Calculated properties

With r²SCAN, we obtain for Ta3VC4 (space group No. 221) (no spin) a volume per atom of 10.7 Å³/atom.

With r²SCAN, we obtain for RbKPd2F6 (space group No. 31) a density of 4.79 g cm⁻³, a decomposition energy (negative if stable) of 3 meV atom⁻¹ and an E_coh per atom of 3.64 eV atom⁻¹.

With HSEsol, we obtain for K2WS4 (space group No. 62) a volume per atom of 27.7 Å³/atom.

Calculations on Mg2CdMnTe4 (space group No. 62) with r2SCAN+rVV10 yield a magnetization M of 0.00 μ_B/atom.

With r2SCAN+U, we obtain for Mg4Ni3O8 (space group No. 139) a largest altermagnetic band splitting of 0.38 eV, an average altermagnetic spin splitting of 0.054 eV and a stabilization energy of the best altermagnetic state over the best non-altermagnetic state of 33.9 meV per magnetic atom.

Calculations on Sr2CaUO6 (space group No. 12) with r²SCAN yield a density of 5.94 g cm⁻³, a decomposition energy (negative if stable) of 18 meV atom⁻¹ and an E_coh per atom of 6.19 eV atom⁻¹.

With r2SCAN0, we obtain for Mg2B6O11 (space group No. 5) a computed band-gap energy of 10.07 eV.

Calculations on Li2CrMoS4 (space group P2/m) with r²SCAN yield a formation enthalpy of -1.13 eV atom⁻¹.

Calculations on ScCrV2O6 (space group No. 73) with r2SCAN+U (remark: the magnetic order is undecided) yield a magnetization M of 0.30 μ_B/atom.

Calculations on Cu3O4 (space group No. 14) with r2SCAN+rVV10 yield a spin polarisation of the current along its most favourable direction of 0.0 %, a largest altermagnetic band splitting of 0.00 eV, an average altermagnetic spin splitting of 0.000 eV and a stabilization energy of the best altermagnetic state over the best non-altermagnetic state of -9.9 meV per magnetic atom.

With r2SCAN+rVV10, we obtain for WICl (space group No. 1) (no spin) a formation enthalpy of -0.56 eV atom⁻¹.

Calculations on tetragonal CsAuBr3 perovskite (space group I4/mmm) with r²SCAN yield a computed band-gap energy of 0.68 eV. In experiments on it, the band gap is 1.6 eV (optical measurement).

With r²SCAN, we obtain for EuIrSnGe (space group No. 36) a max. atomic moment of 6.76 Bohr magnetons, a volume magnetization μ_0M of 0.00 T, an abs(P(E_F)) of 0.0 % and an energy of the lowest non-ferromagnetic order relative to the ferromagnetic state of -2 meV per magnetic atom.

Calculations on Li2FeF4 (space group No. 12) with r2SCAN+U (remark: the magnetic order is undecided) yield a max. atomic moment of 3.42 Bohr magnetons, a volume magnetization μ_0M of 0.62 T and an energy of the lowest non-ferromagnetic order relative to the ferromagnetic state of 0.0 meV per magnetic atom.

With r2SCAN+rVV10, we obtain for Pd2Se3S (space group No. 4) a density of 6.28 g cm⁻³ and a decomposition energy (negative if stable) of 16 meV atom⁻¹.

With PBE, we obtain for Rh2CrSb (space group I4/mmm) a max. atomic moment of 3.02 Bohr magnetons, a volume magnetization μ_0M of 0.00 T, an abs(P(E_F)) of 0.0 % and an energy of the lowest non-ferromagnetic order relative to the ferromagnetic state of -157 meV per magnetic atom.

Calculations on FeBe3 (space group No. 221) (j: 0.41, double counting: fixed, kelvin: 600) with PBEsol+DMFT at 600 K with J = 0.41 eV and a fixed double counting, paramagnetic yield a DMFT-calculated electronic gap of the paramagnet of 0.0 eV, a DMFT mass enhancement of 1.7, a DMFT electronic specific heat coefficient per formula unit of 13.9 mJ/(mol K²), a DMFT long-time local moment along one axis in the paramagnetic state, maximum over sites of 0.5 Bohr magnetons and a largest instantaneous local magnetic moment along one axis from DMFT of 1.53 Bohr magnetons.

Calculations on 3R-gallium monoselenide with HSE06 yield a computed smallest direct band-gap energy E_g,dir of 1.98 eV. Experimentally, it has a band gap of 2.0 eV.

Calculations on NiRhO4 (space group No. 10) with r²SCAN yield a max. atomic moment of 0.51 Bohr magnetons, a volume magnetization μ_0M of 0.00 T, an abs(P(E_F)) of 0.0 % and an energy of the lowest non-ferromagnetic order relative to the ferromagnetic state of -13 meV per magnetic atom.

With a test of r2SCAN's magnetic order (no splitting calculated), we obtain for copper monoxide (space group No. 84) an average altermagnetic spin splitting (HSE06) of 0.000 eV.

With r2SCAN+rVV10, we obtain for monoclinic CuMnO2 a max. atomic moment of 3.25 Bohr magnetons, a volume magnetization μ_0M of 0.00 T and an energy of the lowest non-ferromagnetic order relative to the ferromagnetic state of -52 meV per magnetic atom. In experiments on it, the ordered moment is 3.03 μB (for Mn, roughly, at 4 K, by neutron diffraction, on a powder).

Calculations on Lu2NbO5(OH) (space group No. 13) (start: r²SCAN) with GW (G₀W₀@r2SCAN) yield a computed band-gap energy of 5.91 eV.

Calculations on Ba2GdCl7 (space group No. 14) with r2SCAN+rVV10 yield a formation enthalpy of -2.91 eV atom⁻¹.

Calculations on Sc3RhO6 (space group No. 146) with r2SCAN+rVV10 yield a magnetization M of 0.00 μ_B/atom.